Formula	Space group	Case	Functional	Result	measured
EuMgF4	Cmcm	-	PBE+U	lattice constant a 4.089 Å; lattice constant b 14.93 Å; lattice constant c 5.605 Å	-
CuCaP	P6$_3$/mmc	-0.75% (0001) biaxial strain	DFT (r2SCAN)	lattice constant a 3.984 Å; lattice constant c 7.948 Å; density 4.092 g/cm³; mean distance to the nearest neighbour 2.546 Å; shortest distance from Cu to its first shell of neighbours 2.300 Å; longest distance from Cu to its first shell of neighbours 2.300 Å	unstrained CuCaP (P63/mmc): a = 4.056, c = 7.805 Å (powder XRD)
W$_7$Ta	C2/m	-0.75% (001) biaxial strain	DFT (PBEsol)	lattice constant a 10.43 Å; lattice constant b 8.889 Å; lattice constant c 2.762 Å; density 19.33 g/cm³; mean distance to the nearest neighbour 2.707 Å; shortest distance from W to its first shell of neighbours 2.700 Å	-
AlGa$_2$InSb$_4$	Cm	P = 4.5 GPa	DFT (PBEsol)	lattice constant a 14.24 Å; lattice constant b 4.290 Å; lattice constant c 7.412 Å; density 5.721 g/cm³; mean distance to the nearest neighbour 2.601 Å; shortest distance from In to its first shell of neighbours 2.711 Å	-
Co$_2$TaZr$_2$Si$_3$	Cmc2$_1$	-1.6% (001) biaxial strain	DFT (PBEsol)	lattice constant a 3.673 Å; lattice constant b 9.712 Å; lattice constant c 12.78 Å; density 8.241 g/cm³; mean distance to the nearest neighbour 2.392 Å; shortest distance from Zr to its first shell of neighbours 2.648 Å	-
SnHgSeTe	Ima2	P = 1.5 GPa	DFT (PBE)	lattice constant a 7.185 Å; lattice constant b 7.444 Å; lattice constant c 8.254 Å; density 7.913 g/cm³; mean distance to the nearest neighbour 2.849 Å; shortest distance from Se to its first shell of neighbours 2.749 Å	-
ordered GeS$_{0.25}$Se$_{0.75}$	Pm	-	rev-vdW-DF2	lattice constant a 4.372 Å; lattice constant b 3.842 Å; lattice constant c 10.93 Å; density 5.060 g/cm³; mean distance to the nearest neighbour 2.541 Å; β of the conventional cell 90.33 °	-
TaCrS$_4$	P$\bar{6}$m2	-	rev-vdW-DF2	lattice constant a 3.192 Å; lattice constant c 12.04 Å; density 5.646 g/cm³; mean distance to the nearest neighbour 2.390 Å; shortest distance from Cr to its first shell of neighbours 2.331 Å; longest distance from Cr to its first shell of neighbours 2.331 Å	-
Li$_2$HCl	R$\bar{3}$m	[1$\bar{1}$00] axis strained uniaxially by +2%	DFT (PBEsol)	lattice constant a 3.371 Å; lattice constant c 15.91 Å; density 1.625 g/cm³; mean distance to the nearest neighbour 2.272 Å; shortest distance from H to its first shell of neighbours 2.216 Å; longest distance from H to its first shell of neighbours 2.327 Å	-
Bi$_2$PbTe$_4$	-	two-dimensional structure	DFT (PBEsol)	lattice constant a 4.391 Å; mean distance to the nearest neighbour 3.105 Å; height between the outermost atoms 11.25 Å	-
WTiO$_5$	Pmn2$_1$	P = 6 GPa	DFT (PBEsol)	lattice constant a 3.763 Å; lattice constant b 3.801 Å; lattice constant c 12.39 Å; density 5.841 g/cm³; mean distance to the nearest neighbour 1.809 Å; mean distance from the Ti site to its 5 nearest neighbours 1.929 Å	-
InGeSbTe4	I-4m2	at 8 GPa	DFT (PBEsol)	lattice constant a 5.751 Å; lattice constant c 11.19 Å; density 7.359 g/cm³; mean distance to the nearest neighbour 2.818 Å; shortest distance from Sb to its first shell of neighbours 2.876 Å; longest distance from Sb to its first shell of neighbours 3.008 Å	InGeSbTe4 (trigonal) at ambient pressure: density = 6.4722 g/cm³ (X-ray density from lattice parameters)
GeBi$_2$Sb$_2$Te$_7$	P$\bar{3}$m1	[11$\bar{2}$0] axis strained uniaxially by -3%	rev-vdW-DF2	lattice constant a 4.335 Å; lattice constant c 24.15 Å; density 7.010 g/cm³; mean distance to the nearest neighbour 3.041 Å; shortest distance from Sb to its first shell of neighbours 3.010 Å; longest distance from Sb to its first shell of neighbours 3.194 Å	-
L10 FePt	P4/mmm	-0.8% biaxial strain in the (001) plane	DFT (PBE)	lattice constant a 2.702 Å; lattice constant c 3.799 Å; density 15.02 g/cm³; mean distance to the nearest neighbour 2.694 Å; shortest distance from Fe to its first shell of neighbours 2.694 Å; longest distance from Fe to its first shell of neighbours 2.702 Å	unstrained FePt (P4/mmm): a = 2.722, c = 3.7 Å; unstrained FePt (tetraferroplatinum, P4/mmm): density = 15.07 g/cm³
Gd$_2$BaSe$_4$	Pnma	-	PBE+U	lattice constant a 12.89 Å; lattice constant b 4.262 Å; lattice constant c 15.35 Å	-
Ni$_3$PtGe$_2$Si$_2$	Pm	+1% (100) biaxial strain	DFT (PBE)	lattice constant a 5.377 Å; lattice constant b 3.504 Å; lattice constant c 5.919 Å; density 8.527 g/cm³; mean distance to the nearest neighbour 2.368 Å; shortest distance from Pt to its first shell of neighbours 2.476 Å	-